| Formula | Space group | Case | Method | Remark | Result | experimental value |
|---|---|---|---|---|---|---|
| lanthanum yttrium sulfide | Cmcm, #63 | - | DFT-HSE06 | - | calculated smallest valence-to-conduction band gap at the same k-point 2.066 eV | LaYS3 (P21/m): band gap = 2.0 eV (at an unstated temperature) |
| CuPdCa | Imma, #74 | - | DFT-PBEsol | - | atomic volume 17.3 Å3/atom | - |
| FeLaSi3 | I4mm, #107 | - | DFT-PBEsol | - | E_form -0.68 eV per atom | - |
| wurtzite boron phosphide | - | - | GAM | - | atomic volume 11.5 Å3/atom | BP (F-43m): volume = 11.68 Å³/atom (diffraction) |
| CuMg | Cmcm, #63 | - | PET-OMAD-S (machine-learned potential) | - | atomic volume 15.8 Å3/atom | - |
| Hf3GeO8 | P-43m | - | BLYP | - | calculated smallest valence-to-conduction band gap at the same k-point 4.423 eV | - |
| ordered Mg0.4Zn0.6S | R3m, #160 | strained +1.12% in shear between [1-100] and [11-20] | DFT-r2SCAN | - | calculated smallest valence-to-conduction band gap at the same k-point 2.917 eV | - |
| aluminium arsenate | F-43m, #216 | - | r2SCAN+rVV10 | - | calculated Eg 4.92 eV | - |
| Mo3Ag | Cmmm | - | PET-OMAD-S (machine-learned potential) | - | atomic volume 15.6 Å3/atom | - |
| vanadium digermanide | I4/mmm, #139 | - | DFT (LDA) | - | electronic density of states near the Fermi level (within about 0.2 eV) 0.417 states/eV per atom; mean Fermi speed 4.894 10⁵ m/s | - |
| magnesium silicide | Fm-3m, #225 | - | DFT-HSE06 | - | lattice parameter along the a axis 6.338 Å; volumetric mass density 2.001 g/cm3; mean nearest-neighbor separation 2.744 Å; minimum distance from Si to its nearest neighbors 2.744 Å; longest center-to-vertex distance in the Si coordination polyhedron 2.744 Å | a = 6.39 Å (β, cubic, precipitate phase in Al-Mg-Si alloys), density = 1.99 g/cm³ (antifluorite) |
| In2Ti6N | Fm-3m, #225 | - | DFT-r2SCAN | - | electronic density of states near the Fermi level (within about 0.2 eV) 1.363 states/eV per atom | - |
| LaPt2Al2 | P4/mmm | - | MS2 | - | calculated Eg 0.00 eV | - |
| ordered Cd0.8Zn0.2S | I-4m2, #119 | - | DFT-PBEsol | - | hole conductivity effective mass (directional harmonic mean) 0.294 m0; Hill-averaged shear modulus GH 19.88 GPa; Young's modulus (Voigt–Reuss–Hill average) 54.06 GPa; c11 96.51 GPa; c12 38.15 GPa | - |
| copper iodide | Cmme, #67 | - | HSE06+D3(BJ) | - | lowest optical-branch frequency at the BZ center (negative for an imaginary mode) -63.09 cm-1 | - |
| Zn2Ag2MgSr | P-3m1, #164 | - | r2SCAN+SOC | - | E_form -0.22 eV per atom | - |
| TiNb2Mn | Immm | - | DFT (LDA) | - | calculated Eg 0.00 eV | - |
| TiTaCo2Ge2 | P4mm | - | DFT-r2SCAN | - | atomic volume 13.9 Å3/atom | - |
| PbPtO4 | Cmmm | - | mBEEF | - | E_form -0.78 eV per atom | - |
| PbCa4Te5 | I4/mmm, #139 | - | PET-OMAD-S (machine-learned potential) | - | Hill-averaged shear modulus GH 23.98 GPa; Young's modulus (Voigt–Reuss–Hill average) 60.10 GPa; c11 71.48 GPa; c12 37.99 GPa; c13 12.31 GPa; c33 97.04 GPa | - |
| Ga3Al3P4Sb2 | Pmm2 | - | rSCAN | - | calculated Eg 1.04 eV | - |
| Ir3Ru | I4/mmm, #139 | - | optPBE-vdW | - | electronic density of states near the Fermi level (within about 0.2 eV) 0.983 states/eV per atom; mean Fermi speed 6.031 10⁵ m/s | - |
| niobium arsenide | I41md, #109 | biaxial ε∥ = -2.4%, (100) plane | DFT-PBEsol | without LO-TO splitting | highest-frequency Γ mode without LO–TO splitting 284 cm-1 | unstrained NbAs (non-centrosymmetric body-centred tetragonal (NbAs type), I41md): highest zone-centre phonon = 268.2 cm⁻¹ (single crystal, 300 K, polarized micro-Raman) |
| IrGe2 | I4/mcm, #140 | - | MS-PBEl | - | atomic volume 15.6 Å3/atom | - |
| Ir3Fe | P2/m, #10 | - | DFT-PBEsol | - | electronic density of states near the Fermi level (within about 0.4 eV) 1.029 states/eV per atom; Hill-averaged shear modulus GH 196.3 GPa; Young's modulus (Voigt–Reuss–Hill average) 487.8 GPa; maximum spin magnetic moment on a single atom 2.551 μ_B; Poisson's ratio from the Hill-averaged bulk and shear moduli 0.242; longitudinal sound velocity vl (polycrystalline) 5.439 km s⁻¹ | - |
| CaRhSi3 | I4mm | - | DFT-PBEsol | without LO-TO splitting | highest-frequency Γ mode without LO–TO splitting 374 cm-1 | - |
| ZnCsAs | P63/mmc, #194 | - | MS2 | doubtful | me* 0.07 m0 | - |
| AlAgSeS | I212121, #24 | - | DFT-PBEsol | - | E_form -0.67 eV per atom | - |
| NbMgSb | P4/nmm, #129 | - | DFT-r2SCAN | - | volumetric mass density 6.160 g/cm3; mean nearest-neighbor separation 2.895 Å; lattice parameter along the a axis 4.261 Å; unit-cell edge length c 7.095 Å; avg. NN distance at the Nb site (12 neighbors) 3.001 Å | - |
| Cu2RhSc | I4/mmm, #139 | - | DFT-PBEsol | - | ρ × λ (directional average) 18.99 10⁻¹⁶ Ω m²; bulk resistivity × MFP, basal plane 21.76 10⁻¹⁶ Ω m²; out-of-plane (c-axis) ρλ product 15.14 10⁻¹⁶ Ω m²; Poisson's ratio from the Hill-averaged bulk and shear moduli 0.311; longitudinal sound velocity vl (polycrystalline) 5.384 km s⁻¹; isotropic aggregate VS 2.817 km s⁻¹ | - |
| Ir5Cr | P-62m, #189 | - | RPA@PBEsol | doubtful: it includes the strain energy of another functional's geometry | E_form -0.14 eV per atom | - |
| In3Cu2 | P-3m1, #164 | - | r2SCAN+SOC | - | E_form 0.01 eV per atom | - |